formula, space group, system, theory, remark, result, lab value
tetragonal SiS₂, -, lattice parameters set to GeS₂ values, DFT (LDA), -, mean nearest-neighbor separation 2.145 Å; mean bond length between the Si site and its 4 nearest neighbours 2.145 Å, -
In₂Sc₂YN₅, Imm2, -, AM05, doubtful: it includes the strain energy of another functional's geometry, E_f -1.17 eV atom⁻¹, -
Al₉Ta₂Ti, Fmmm, ε_biax = +1% in the (001) plane, vdW-DF-C09, -, average DOS within approximately ±0.4 eV of the Fermi level 0.267 states/eV per atom, -
VSnSe4, P-3m1, -1.5% uniaxial strain along [11-20], PBE+D3(BJ), -, average DOS within approximately ±0.2 eV of the Fermi level 0.413 states/eV per atom; spin polarisation of the electronic states near the Fermi level 67.71 %; largest atomic spin magnetic moment 1.227 μ_B; E_strain 1.249 meV per atom; stress along the uniaxial loading direction (positive for tension) -1.309 GPa, -
Li₄RbCsCl₆, C2/m, ε_biax = +1% in the (001) plane, DFT (LDA), -, computed direct band gap 4.715 eV, -
Nb₃TaSi₃Ge, Pm, -, PET-MAD-S 1.6 (machine-learned potential), -, lowest optical phonon frequency at Γ (imaginary shown as negative) 105.6 cm-1, -
ZnCoOSe, P3m1, -, DFT-PBEsol, -, C12 73.12 GPa; C13 67.27 GPa; C33 170.9 GPa; C44 11.21 GPa; isotropic Poisson ratio (VRH) 0.417; aggregate compressional wave velocity VP 4.293 km s⁻¹, -
Zn₂CdMgO₄, Pm, +3.6% uniaxial deformation along [010], PET-OMAD-S (machine-learned potential), -, V/N 12.9 A^3/atom, -
BiInAg₇Au, Pm, -, PBEsol+D3(BJ), doubtful: it includes the strain energy of another functional's geometry, E_f 0.06 eV atom⁻¹, -
RuGe, Pm3̄m, -, DFT-r2SCAN, -, V/N 13.6 A^3/atom, -
CrV₂B₂, P4/mbm, -, DFT-PBE, -, lattice parameter a 5.640 Å; c-axis lattice parameter 3.003 Å, -
Ba2InNbO6, P4/mmm, +0.5% biaxial strain in the (001) plane, DFT-PBE, doubtful: the gap is so narrow that the bands may be inverted, reciprocal of the direction-averaged inverse hole effective mass 0.641 m_e, -
wurtzite GaP, P63mc, -, DFT-r2SCAN, -, computed energy gap 1.81 eV, "GaP (P63mc): band gap 2.19 eV (nanostructure, film, 10 K, photoluminescence excitation)"
BaSrSb4O12, P2/m, +1.5% uniaxial strain along [100], DFT-PBEsol, -, maximum first-shell bond length around antimony 2.030 Å; mean ε_trans -0.534 %, -
Sr2ScNbO6, P4/mmm, -, MACE-MPA-0 (machine-learned potential), without LO-TO splitting, highest optical phonon frequency at Γ 759 cm-1, -
antiperovskite PbCa₃O, -, "+2% strain along the [110] axis, no transverse cell relaxation", AM05, -, lowest optical phonon frequency at Γ (imaginary shown as negative) 93.53 cm-1, -
VCl₃, R3̄, -, DFT (LDA), -, average DOS within approximately ±0.2 eV of the Fermi level 0.966 states/eV per atom; spin polarisation of the electronic states near the Fermi level 100 %; largest atomic spin magnetic moment 1.681 μ_B, -
diamond cubic Sn, -, -, WC, -, Vickers hardness predicted by an empirical model 3.307 GPa; aggregate compressional wave velocity VP 3.556 km s⁻¹; polycrystalline transverse sound velocity 1.964 km s⁻¹; θD from elastic constants 199.7 K, "Debye temperature 210 K (gray); Sn (I41/amd): longitudinal speed of sound 3.32 km/s (polycrystal, 295 K), transverse speed of sound 1.67 km/s (293 K, isotropic solid); Sn (body-centred tetragonal, I41/amd): Knoop hardness 7 kgf/mm²"
spinel In₂MnO₄, -, ε_biax = +1.5% in the (001) plane, PBE+U, -, largest atomic spin magnetic moment 4.701 μ_B, -
ScBN₂, Cm, ε_biax = +2.4% in the (100) plane, MACE-MPA-0 (machine-learned potential), -, V/N 10.0 A^3/atom, -
Al₃RhRu₄Ti₂, P4mm, ε_biax = -0.75% in the (110) plane, DFT-PBEsol, -, average DOS within approximately ±0.2 eV of the Fermi level 0.473 states/eV per atom; E_strain 2.248 meV per atom; ⟨σ∥⟩ (tension positive) -3.314 GPa, -
L12 AuNi₃, -, -, DFT (LDA), -, average DOS within approximately ±0.2 eV of the Fermi level 1.708 states/eV per atom; average Fermi velocity 2.176 10⁵ m/s; spin polarisation of the electronic states near the Fermi level -74.93 %; largest atomic spin magnetic moment 0.515 μ_B, -
AlGa₃In₂As₆, P3m1, ε_biax = -0.5% in the (0001) plane, DFT-r2SCAN, -, computed direct band gap 0.477 eV, -
CrPS₄, C2/m, ε_biax = -0.75% in the (001) plane, rev-vdW-DF2, -, maximum first-shell bond length around chromium 2.424 Å; perpendicular strain ε⊥ along the (001) normal 0.673 %, -
Ga₅P₄As, R3m, -, DFT (LDA), -, E_f -0.39 eV atom⁻¹, -
In₂SeS, P6̄m2, -, PBE+D4, -, bulk modulus 31 GPa, -
Zr₂TaN₃, I4/mmm, +4.5% uniaxial deformation along [100], DFT-PBEsol, -, V/N 11.5 A^3/atom, -
Sn₂Ni₂ZrHf, R3m, -1% uniaxial deformation along [0001], DFT-PBE, -, CBM effective mass 0.50 m_e, -
LiF, -, under 7.5 GPa, DFT-r2SCAN, -, lattice parameter a 3.876 Å; theoretical density 2.958 g/cc; mean nearest-neighbor separation 1.938 Å; distance from fluorine to the closest atom in its first coordination shell 1.938 Å; maximum first-shell bond length around fluorine 1.938 Å; relative volume variation -7.538 %, "LiF (Fm-3m) at ambient pressure: a = 4.018 Å; LiF (rock-salt, Fm-3m) at ambient pressure: density 2.6 g/cm³"
Sn₄S₅Se₃, Cm, -, PET-OMat-S (machine-learned potential), without LO-TO splitting, highest optical phonon frequency at Γ 291 cm-1, -
ZnMg₃O₄, Pm3̄m, -, DFT-r2SCAN, -, "lowest optical phonon frequency at Γ (imaginary shown as negative) 190.5 cm-1; relative permittivity εr (electronic contribution, averaged over directions) 3.434", -
Na₆SiS, P6̄m2, -, PET-OMat-S (machine-learned potential), -, lowest optical phonon frequency at Γ (imaginary shown as negative) 60.68 cm-1, -